compound; symmetry; case; functional; remark; result; experimental value
SrCaNb2O6; Pmn21; +2.25% uniaxial strain along [010], other dimensions held; PBEsol; -; calculated bandgap 0.00 eV; -
K1 Nb1 S3; Amm2, orthorhombic; uniaxial strain ε = -2.4% along [001]; PBEsol; -; average volume per atom 22.7 A^3/atom; -
Al1 Ni1 Ru2; Fm-3m, cubic; (001) biaxial strain, ε = -1%; revTPSS; -; calculated bandgap 0.00 eV; -
tungsten carbide; P4/nmm, tetragonal; (100) biaxial strain, ε = +0.75%; LDA; -; calculated bandgap 0.00 eV; unstrained WC (P-6m2): band gap = 0 eV (a metal, no gap)
Au2 Co1 Sn1; P4/mmm, tetragonal; -; LDA; -; "density of states within about 0.2 eV of the Fermi energy 1.289 states/eV per atom; average vF 2.604 10⁵ m/s; spin polarisation near the Fermi level -69.00 %; maximum local spin moment 1.379 μ_B"; -
Ba3La6CoCu2; P-31m; P-31m order with 33% unlike pairs; r2SCAN; -; average volume per atom 38.8 A^3/atom; -
Pd12 Ti2 V1; I4/m, tetragonal; -; SevenNet-0 (machine-learned potential); -; E_f -0.46 eV per atom; -
Ge2 S3; Pnma, orthorhombic; -; HSE06; -; calculated minimum direct band gap 1.105 eV; -
As1 Cu1 Pb1 S4; I-4, tetragonal; ordered, space group I-4, 100% unlike pairs; r2SCAN; -; calculated bandgap 1.44 eV; -
SrNiS2O; Cmcm; -; r2SCAN; -; "a-axis lattice constant 5.144 Å; length of lattice vector b 11.74 Å; lattice parameter c 5.673 Å; crystal density 4.389 g cm⁻³; average nearest-neighbor distance 2.221 Å"; -
Lu3 Sb4 Sc1; Pm-3m, cubic; uniaxial strain ε = -3% along [111]; rMS-RPBEl; -; uniaxial normal stress (compression negative) -1.325 GPa; -
yttrium disulfide; C2/m, monoclinic; -; MACE-MPA-0 (machine-learned potential); without LO-TO splitting; highest-frequency Γ mode without LO–TO splitting 508 cm^-1; -
Br4 Fe1 Na2; Cmmm, orthorhombic; magnetic moments in a 120° spiral; BLYP; -; maximum local spin moment 3.441 μ_B; -
IrBiSe; P213; +0.8% uniaxial strain along [111]; SevenNet-l3i5 (machine-learned potential); -; average volume per atom 21.8 A^3/atom; -
In2 O8 P1 Ta1; Cmmm, orthorhombic; under 6 GPa; HSE06; -; "a-axis lattice constant 6.460 Å; length of lattice vector b 6.642 Å; lattice parameter c 6.002 Å; crystal density 7.344 g cm⁻³; average nearest-neighbor distance 1.822 Å; average nearest-neighbor distance at the 6-coordinate In site 2.116 Å"; -
Lu1 Si2 Zr1; Amm2, orthorhombic; -; r2SCAN; -; "polycrystalline transverse sound velocity 3.382 km/s; Debye temperature from elastic wave velocities 420.6 K"; -
Ag2 Bi1 Cs4 P1; Amm2, orthorhombic; -; HSE06; -; average volume per atom 40.6 A^3/atom; -
Ge1 O2 S2 Sr2; C2/m, monoclinic; in the unit cell of Sr2SnO2S2; PBEsol; -; calculated bandgap 1.66 eV; -
ordered Sb2S0.5Se2.5; C2/m, monoclinic; (001) biaxial strain, ε = -3.6%; MS1; -; calculated bandgap 0.00 eV; -
Al6 Ta1 V1; Amm2, orthorhombic; -; PET-OMAD-S (machine-learned potential); -; E_f -0.29 eV per atom; -
Al7 As3 P2 Sb2; R3m, rhombohedral; -; r2SCAN; -; average volume per atom 23.9 A^3/atom; -
C4H12Cl2CoN20; P4nc, tetragonal; under 16 GPa; BLYP+U; -; maximum local spin moment 2.622 μ_B; -
Au2 In3 Pt1; P4/mmm, tetragonal; -; PBEsol; -; lowest optical phonon frequency at Γ (imaginary shown as negative) 32.04 cm^-1; -
Cr10 W1; C2/m, monoclinic; (010) biaxial strain, ε = +1%; r2SCAN; -; "a-axis lattice constant 9.142 Å; length of lattice vector b 2.856 Å; lattice parameter c 10.45 Å; crystal density 8.878 g cm⁻³; average nearest-neighbor distance 2.465 Å; minimum distance from W to its nearest neighbors 2.540 Å"; -
Al1 Zn1 Zr2; Pmmm, orthorhombic; -; RPA@r²SCAN; -; E_f -0.36 eV per atom; -
β-tin monoselenide; -; uniaxial strain ε = +2% along [001]; r²SCAN+rVV10; -; "maximum first-shell bond length around selenium 3.023 Å; mean strain normal to the load axis -0.519 %"; -
Ag8 Ti1; I4/mmm, tetragonal; -; SevenNet-0 (machine-learned potential); -; E_f 0.01 eV per atom; -
Cu2 P2 U1; P-3m1, trigonal; -; PBEsol+SOC; -; "density of states within about 0.2 eV of the Fermi energy 0.955 states/eV per atom; maximum local spin moment 1.679 μ_B; maximum absolute site-resolved orbital moment m_orb 1.897 μ_B"; ordered moment = 2 μB (for U)
AgAu8In3; R3m; -; r2SCAN; -; "crystal density 13.90 g cm⁻³; average nearest-neighbor distance 2.863 Å; a-axis lattice constant 5.522 Å; lattice parameter c 27.52 Å; Au-site bond distance averaged over the first neighbor shell 2.899 Å"; -
In3 Nb4; I4/mmm, tetragonal; -; PBEsol; -; average volume per atom 19.4 A^3/atom; -
Pb4 S1 Se2 Te1; P2/m, monoclinic; -; PBEsol; -; average volume per atom 29.0 A^3/atom; -
Co4 Ge1 Pd4 Si3; I4mm, tetragonal; in the unit cell of Pd4Pt4Si3Ge; PBEsol; -; total magnetic moment per atom 0.06 μ_B/atom; -